At the r2SCAN level, Ni2AgAl5 (space group P2) shows a cell parameter a of 4.642 Å, a b-axis lattice constant of 5.289 Å, a c lattice constant of 4.732 Å, a calculated density of 5.363 g/cm³, a nearest-neighbor distance averaged over all atoms of 2.578 Å and a β angle of the conventional unit cell of 106.3 degrees.

At the r²SCAN+D3(BJ) level, Hf5SSe5Te4 (space group P3m1, trigonal) shows a cell parameter a of 3.806 Å, a c lattice constant of 32.15 Å, a calculated density of 7.532 g/cm³ and a nearest-neighbor distance averaged over all atoms of 2.717 Å.

At the PBEsol level, Fe2Mo (space group P63/mmc, hexagonal) (remark: doubtful) shows a cell parameter a of 4.613 Å, a c lattice constant of 7.636 Å, a calculated density of 9.801 g/cm³ and a nearest-neighbor distance averaged over all atoms of 2.413 Å. As measured, Fe2Mo (P63/mmc) has a = 4.745, c = 7.734 Å (MgZn2 type, X-ray diffraction).

At the r2SCAN level, Ge2SnSiO8 (space group Pmmm, orthorhombic) (under uniaxial strain of -1% in the [001] direction) shows a cell parameter a of 2.925 Å, a b-axis lattice constant of 6.243 Å, a c lattice constant of 6.297 Å, a calculated density of 6.065 g/cm³, a nearest-neighbor distance averaged over all atoms of 1.856 Å and a distance from oxygen to the closest atom in its first coordination shell of 1.747 Å.

At the r2SCAN level, ordered In0.5Ga0.5Te (space group I222, orthorhombic) (at 1 GPa) shows a cell parameter a of 6.938 Å, a b-axis lattice constant of 8.253 Å, a c lattice constant of 8.342 Å, a calculated density of 6.115 g/cm³, a nearest-neighbor distance averaged over all atoms of 2.870 Å and a distance from gallium to the closest atom in its first coordination shell of 2.653 Å.

According to HSE06, gamma-TeO2 (space group P212121) (-2% uniaxial strain along [001]) has a cell parameter a of 4.488 Å, a b-axis lattice constant of 4.972 Å, a c lattice constant of 8.692 Å, a calculated density of 5.466 g/cm³, a nearest-neighbor distance averaged over all atoms of 1.861 Å and a distance from oxygen to the closest atom in its first coordination shell of 1.848 Å. Experimentally, TeO2 (P212121) has a = 4.343 Å (single crystal, 296 K, single-crystal X-ray diffraction, on the paper's own axes). Experimentally, unstrained TeO2 (paratellurite, P41212) has a density of 5.99 g/cm³ (298 K).

According to r2SCAN, PbSi6CGe6 (space group Cm, monoclinic) has a cell parameter a of 16.80 Å, a b-axis lattice constant of 3.844 Å, a c lattice constant of 9.527 Å, a calculated density of 4.799 g/cm³, a nearest-neighbor distance averaged over all atoms of 2.286 Å and a β angle of the conventional unit cell of 112.1 degrees.

At the HSE06 level, delafossite CuInO2 (space group R-3m) shows a cell parameter a of 3.310 Å, a c lattice constant of 17.34 Å, a calculated density of 6.368 g/cm³, a nearest-neighbor distance averaged over all atoms of 1.924 Å, a distance from oxygen to the closest atom in its first coordination shell of 1.838 Å and a maximum first-shell O–neighbour separation r_max of 1.838 Å. When it is measured, a = 3.29, c = 17.39 Å (3-layer polytype, powder).